trigonal Li<sub>5</sub>Al<sub>6</sub>H<sub>2</sub>F<sub>2</sub> in P-3m1 | r²SCAN+rVV10 | charge-current spin polarization P<sub>j</sub> (majority spin positive): 0.0 % | square root of the Fermi-surface average of v_F²: 9.77 10⁵ m/s | product of bulk resistivity and electron mean free path: 14.9 10⁻¹⁶ Ω m² | product of bulk resistivity and mean free path along the most favourable axis: 10.0 10⁻¹⁶ Ω m² | maximum plasma frequency over all directions: 7.32 eV | difference between the maximum and minimum plasma frequencies: 7.24 eV
rammelsbergite (NiAs2) in Pnnm | DFT (PBEsol) | density: 7.24 g cm⁻³ | DOS(E<sub>F</sub>): 0.43 per eV per atom [observed: density = 7.1 g/cm³ (rammelsbergite)]
monoclinic CsLaGeS<sub>4</sub> in P2<sub>1</sub> | DFT (PBEsol) | density: 3.94 g cm⁻³ [observed: CsLaGeS4 (orthorhombic): density = 3.938 g/cm³ (single crystal, 100 K, calculated from X-ray cell)]
Dy4Rh5Bi4 in P-43m | r2SCAN meta-GGA | density: 11.34 g cm⁻³ | DOS(E<sub>F</sub>): 0.562 per eV per atom
δ-GaSe in P63mc | r²SCAN+rVV10 | m*<sub>DOS</sub>,e: 0.40 mₑ | lightest principal electron mass: 0.28 mₑ | largest principal value of the conduction-band effective mass tensor: 0.32 mₑ | vertical energy gap from the conduction band edge to the next band up: 0.52 eV | hole density-of-states effective mass: 0.74 mₑ | hole effective mass in the lightest direction: 0.15 mₑ [observed: GaSe (P63mc): hole mass = 1.33 m_e (film, 2 layers, in the basal plane, room-temperature ARPES); GaSe (phase not stated): electron mass = 0.5 m_e (in the basal plane, indirect-gap conduction band minimum)]
tetragonal Y<sub>2</sub>SiS in I4<sub>1</sub>/amd | r2SCAN meta-GGA | magnetic moment: 0.00 μ_B/atom
triclinic ScMgP<sub>8</sub> in P-1 | DFT (PBEsol) | density: 2.76 g cm⁻³ | DOS(E<sub>F</sub>): 0.20 per eV per atom
tetragonal La<sub>2</sub>Rh<sub>2</sub>In in P4/mbm | r2SCAN meta-GGA | magnetic moment: 0.00 μ_B/atom
monoclinic CaSiHF<sub>7</sub> in Cm, gap: G0W0 | the Bethe-Salpeter equation (on r²SCAN's bands) | BSE binding energy of the lowest singlet exciton: 1.680 eV | splitting between the lowest singlet and the lowest bright exciton: 447 meV | energy of the first non-dark singlet exciton relative to the lowest singlet: 170 meV | singlet–triplet energy gap ΔE<sub>ST</sub>: 115.7 meV
tetragonal HoCoPd<sub>8</sub> in P4/m | a learned potential, Reuss's bound at 300 K, on a structure that the potential relaxed and DFT didn't | Reuss bulk modulus at 300 K from a machine-learning interatomic potential: 154.5 GPa
orthorhombic magnesium metagermanate in Ibca | r2SCAN meta-GGA | m<sub>e</sub>*: 0.33 mₑ
rhombohedral La<sub>2</sub>SI in R-3m | r²SCAN+rVV10 | E<sub>hull</sub> (compound itself excluded from the hull): 32 meV/atom
monoclinic aluminum tribromide in C2/m | r2SCAN meta-GGA | ΔE<sub>f</sub>: -1.25 eV per atom [observed: AlBr3 (P21/c): formation enthalpy = -121.95 kcal/mol, or -1.3221 eV/atom]
orthorhombic lead tetraborate in Pmn2<sub>1</sub> | G0W0 with spin-orbit coupling | calculated band gap: 6.13 eV
cubic Dy<sub>3</sub>S<sub>4</sub> in I-43d | r2SCAN meta-GGA | average volume per atom: 20.3 Å³ per atom
monoclinic titanium trisulfide in P2<sub>1</sub>/m | r²SCAN+D4 | average volume per atom: 18.7 Å³ per atom [observed: volume = 18.12 Å³/atom (293 K, diffraction)]
orthorhombic Y<sub>3</sub>Ni<sub>2</sub>Ru<sub>4</sub>Sn<sub>5</sub> in Immm | r²SCAN, from the Fermi surface | mean plasma frequency: 2.58 eV
Sr2Ca3Ga5Si5 in P-6m2 | r²SCAN+rVV10 | ΔE<sub>f</sub>: -0.55 eV per atom
tetragonal Hf<sub>2</sub>Ni in I4/mcm | PBEsol with the coupling to phonons | Sommerfeld coefficient: 10.49 mJ/(mol K²)
orthorhombic TiSnSb in Fmmm | r2SCAN meta-GGA | average volume per atom: 21.8 Å³ per atom [observed: TiSnSb (Fddd): volume = 21.56 Å³/atom (diffraction)]
tetragonal RbAg<sub>2</sub>PS<sub>4</sub> in I-42m | r²SCAN+rVV10 | largest Brillouin scattering figure of merit n⁷p²/ρv: 1013.6 10⁻⁹ m² s/kg | orientation-averaged dn/dp: 19.14 10⁻³ per GPa | maximum stress-optic coefficient: 33.41 per TPa | max. AOFM for longitudinal acoustic waves: 29.7 10⁻¹⁵ s³/kg
indium monotelluride-I | r²SCAN+rVV10 | magnetic moment: 0.00 μ_B/atom
rhombohedral barium magnesium carbonate in R-3 | r2SCAN meta-GGA | ω<sub>max</sub>(Γ) without LO-TO splitting: 1456 1/cm | phonon frequency ω of the strongest Raman-active mode with 120 < ω < 400 cm⁻¹: 271 1/cm | Raman scattering efficiency of the strongest peak in the 120–400 cm⁻¹ range: 15.3 10⁻⁹ per cm and steradian | total Raman scattering efficiency in the 120–400 cm⁻¹ range (excluding LO modes): 18.2 10⁻⁹ per cm and steradian | area of the most intense Raman band in the 120–400 cm⁻¹ range as a percentage of the full-spectrum area: 9 %
rhombohedral Nb<sub>2</sub>Sb<sub>2</sub>S<sub>4</sub>F in R-3m | vdW-DF-cx | magnetic moment: 0.00 μ_B/atom